| crystal | symmetry | theory | calculated least direct gap [eV] | experiment |
|---|---|---|---|---|
| ilmenite-type zinc metasilicate | #148 | HSE06 | 6.18 | - |
| thiogallate-type cadmium aluminum selenide | - | HSE06 | 3.09 | band gap = 3.08 eV (13 K, optical energy gap) |